{"compound": "BiSb3Se3Te3", "space_group": "Cm", "method": "PBE+D3(BJ)", "lattice parameter along the a axis [Å]": 7.236, "lattice parameter b [Å]": 4.177, "lattice parameter c [Å]": 19.46}
{"compound": "TaW₆", "space_group": "C2/m", "method": "r2SCAN", "remark": "doubtful: it includes the strain energy of another functional's geometry", "formation enthalpy [eV atom⁻¹]": -0.1}
{"compound": "AsGaInP", "space_group": "Cm", "method": "PBE", "shortest interatomic distance [Å]": 2.442}
{"compound": "Co3Ag", "space_group": "Pm-3m", "method": "PBE", "density ρ [g/cc]": 9.354, "mean distance to the closest neighbouring atom [Å]": 2.614, "lattice parameter along the a axis [Å]": 3.697, "mean interatomic distance between silver and its 12 nearest neighbouring atoms [Å]": 2.614, "mean interatomic distance between cobalt and its 12 nearest neighbouring atoms [Å]": 2.614}
{"compound": "InSe", "space_group": "Pnnm", "system": "(010) surface, 5.5 Å film", "method": "PBEsol", "surface energy [J m-2]": 0.4}
{"compound": "Al₂InO₆Sc", "space_group": "R3", "method": "MACE-MPA-0+D3(BJ) (machine-learned potential)", "volume [A^3/atom]": 10}
{"compound": "corundum-type In₂O₃(101̄1) surface", "system": "film 9.2 angstroms in thickness", "observed": "In2O3 (Ia-3): electron affinity 4.5 eV", "method": "AM05", "conduction band minimum below the vacuum level [eV]": 5.5}
{"compound": "cubic Laves phase HfNi₂", "system": "Ti(Hf), 1/8 substitution", "method": "optB86b-vdW", "density of states within about 0.4 eV of the Fermi energy [states/eV per atom]": 0.840}
{"compound": "O₆Si₂Sn", "space_group": "C222", "method": "LDA", "volume [A^3/atom]": 16}
{"compound": "NiPtSi₂", "space_group": "Pmn2₁", "method": "PET-OMat-S (machine-learned potential)", "volume [A^3/atom]": 14}
{"compound": "P", "system": "Sb(P) in a sheet, with 3.12% antimony and +0.8% equibiaxial strain in the sheet plane", "method": "PBE", "height difference Δz between the highest and lowest atoms [Å]": 2.605, "average distance from the dopant site to its 3 nearest neighbors [Å]": 2.570, "relative change in area per atom [%]": 0.000}
{"compound": "CdMgO₃Zn", "space_group": "Cm", "method": "MACE-MPA-0 (machine-learned potential)", "formation enthalpy [eV atom⁻¹]": -1.8}
{"compound": "Cd₂HfO₆Zr", "space_group": "R3", "system": "neutral Zr(Cd) (site 2 of 2), supercell size: 30 atoms", "method": "PBE", "average displacement of first-nearest-neighbor atoms away from the defect site [Å]": -0.395, "displacement d_max of the most displaced host atom [Å]": 0.595}
{"compound": "Ba₂Te₃(110) surface", "space_group": "I4₁md", "system": "film 7.0 angstroms in thickness", "method": "rSCAN", "remark": "doubtful: it includes the strain energy of another functional's geometry", "surface energy [J m-2]": 0.4}
{"compound": "Ge₂N₄Si(010) surface", "space_group": "P2₁/m", "system": "film 7.6 angstroms in thickness", "method": "PBE0@PBE", "ionization potential (IP) [eV]": 7.1}
{"compound": "hexagonal O₃Y₂", "space_group": "P3̄m1", "system": "Sc(Y), 1/18 substitution", "method": "PET-OMAD-S+D3(BJ) (machine-learned potential)", "substitutional energy [eV]": 0.4}
{"compound": "O₈P₂ScY", "space_group": "I4̄m2", "method": "TPSS", "directionally averaged hole effective mass (harmonic mean) [mₑ]": 2.716}
{"compound": "HfSe₄Sn", "system": "two-dimensional crystal", "method": "HSE06", "remark": "doubtful: the step to a band edge, which was taken from another method's bands, may not hold here", "calculated bandgap energy [eV]": 0.0}
{"compound": "vaesite (NiS₂)", "system": "Se(S), 6.25% Se doping", "method": "optB88-vdW", "density of states within about 0.4 eV of the Fermi energy [states/eV per atom]": 0.742}
{"compound": "CsCl-type GdZn(110) surface", "system": "film 5.0 angstroms in thickness", "method": "PBEsol", "remark": "doubtful", "density of states within about 0.2 eV of the Fermi energy [states/eV per atom]": 1.435, "spin polarisation in the vicinity of the Fermi level [%]": -14.84}
{"compound": "HNb(001) surface", "space_group": "I4/mmm", "system": "film 9.8 angstroms in thickness", "method": "PBEsol", "work function Φ [eV]": 3.9}
{"compound": "Bi₂BrClO₂", "space_group": "Imma", "system": "two-dimensional crystal, 2 layers thick", "method": "PBE+D3(BJ)", "conduction band minimum below the vacuum level [eV]": 4.8}
{"compound": "HfSi₈TaTi₄Zr₂", "space_group": "Cm", "method": "WC", "remark": "doubtful: it includes the strain energy of another functional's geometry", "formation enthalpy [eV atom⁻¹]": -0.8}
{"compound": "tetragonal WSi2", "space_group": "I4/mmm", "system": "(110) surface, 13.7 Å film", "method": "PBE", "mean distance to the closest neighbouring atom [Å]": 2.556, "slab thickness between the outermost nuclei [Å]": 11.51, "shortest interatomic distance [Å]": 2.507}
{"compound": "L12 MnPt3", "space_group": "Pm-3m", "system": "(111) surface, 8.9 Å film", "method": "PBE", "remark": "doubtful: it includes the strain energy of another functional's geometry", "surface energy [J m-2]": 1.5}
{"compound": "CdMgTe₂(112̄0) surface", "space_group": "R3m", "system": "film 4.6 angstroms in thickness", "method": "HSE06@PBE", "ionization potential (IP) [eV]": 6.1}
{"compound": "GeRh(001) surface", "space_group": "Pnma", "system": "film 12.9 angstroms in thickness", "method": "PBEsol", "surface energy [J m-2]": 1.8}
{"compound": "AlBGa₂N₂P₂", "space_group": "Pm", "method": "r2SCAN", "volume [A^3/atom]": 14}
{"compound": "tavorite-type FFeO₄S", "space_group": "C2/c", "observed": "ordered moment 4.32 μB (for Fe, 2 K, neutron powder diffraction)", "method": "PBE0", "remark": "not the ground state", "maximum local spin moment [Bohr magnetons]": 4.114}
{"compound": "WMo2S3Se3", "space_group": "Cm", "system": "sheet, 2 layers", "method": "PBE+D3(BJ)", "cleavage energy [J m-2]": 0.6}
{"compound": "BN", "space_group": "F-43m", "system": "(110) surface, 6.4 Å film", "method": "SevenNet-0 (machine-learned potential)", "surface energy [J m-2]": 2.5}
{"compound": "Al₂AsSb", "space_group": "R3m", "system": "Sn(Al) (next to 3 As and 1 Sb), 1/16 substitution", "method": "PBEsol", "calculated energy separation between the highest filled and lowest empty states [eV]": 0.000}